Simulation summary

Experimentally, LiBeP (P4/nmm) has a volume of 13.15 Å³/atom (diffraction). lithium beryllium phosphide (LiBeP) (R-3m, No. 166) was studied in SCAN, where its average volume per atom equals 13 Å³/atom. Within PET-MAD-S 1.6 (machine-learned potential), rubidium potassium gold arsenide (RbKAuAs) (Ama2, No. 40) is found to have an average volume per atom of 31 Å³/atom. Within r²SCAN, Nb₂Cu₄TlKS₈ (Pm, No. 6) (+2% biaxial strain in the (100) plane) is found to have an average volume per atom of 24 Å³/atom. When KRh2P2 (I4/mmm) is measured, the volume is 19.59 Å³/atom (diffraction). Within BEEF-vdW, potassium rhodium phosphide (KRh₂P₂) (I4/mmm, No. 139) is found to have an average volume per atom of 21 Å³/atom. GaLiSeS (I2₁2₁2₁, No. 24) was studied in PBEsol, where its average volume per atom equals 21 Å³/atom. intermetallic Ba₂Ag₃Ga (Pmm2, No. 25) was studied in PBEsol, where its average volume per atom equals 28 Å³/atom. Within PBEsol, intermetallic LaNi₃Cu₂ (P6/mmm, No. 191) is found to have an average volume per atom of 14 Å³/atom. Within BEEF-vdW, Zr₂SeS (Imma, No. 74) is found to have an average volume per atom of 20 Å³/atom.